With r2SCAN+rVV10, we obtain for IrSBr (Pmmn) (remark: without LO-TO splitting) a highest phonon wavenumber at q = 0 (without LO–TO splitting) of 439 cm^-1. Measurements on Ag3In (Pm-3m) find a volume of 17.79 Å³/atom (diffraction). With DFT-r2SCAN, we obtain for Ag$_{3}$In (P6$_{3}$/mmc) a volume of 18.3 Å³ per atom. With DFT-r2SCAN, we obtain for Y$_{3}$Ru (Pnma) a Fermi velocity of 2.34 10⁵ m/s. Calculations on TaNbO$_{5}$ (Cc) with r2SCAN+D4 (remark: without LO-TO splitting) yield a highest phonon wavenumber at q = 0 (without LO–TO splitting) of 951 cm^-1.